Calculated properties

ilmenite AgBiO3, under uniaxial strain of +3.6% in the [0001] direction, other dimensions fixed; DFT-PBEsol; density of states within about 0.2 eV of the Fermi level 0.749 states/eV per atom; energy relative to the unstrained cell 4.592 meV/atom; uniaxial stress, positive in tension 2.820 GPa
V3Si4As2 [C222]; DFT (LDA); theoretical band gap 0.00 eV
KAgMnS2 [I-4m2]; PET-OMat-S (machine-learned potential) (remark: not the ground state; without LO-TO splitting); highest zone-center phonon frequency 249 cm⁻¹
A15 Nb3Sn [Pm-3n]; DFT-r2SCAN; volume 18.7 Å³ per atom [experiment: volume = 18.42 Å³/atom (diffraction)]
AlN, biaxially strained by -0.8% in the (10-10) plane; GW (G0W0 from PBE); theoretical smallest direct gap 6.189 eV [experiment: unstrained AlN (2H, P63mc): band gap = 6.2 eV (direct)]
beta-Ge3N4 [P6_3/m]; DFT-r2SCAN; lowest optical phonon at the zone centre (negative if imaginary) 112.6 cm⁻¹
CsCuI3 [P6_3/mmc]; DFT-PBE (remark: without LO-TO splitting); highest zone-center phonon frequency 111 cm⁻¹
Ta2W2Mo [I4mm], +1% biaxial strain in the (001) plane; EAM (force field); energy relative to the unstrained cell 3.828 meV/atom; mean in-plane stress, positive in tension 3.677 GPa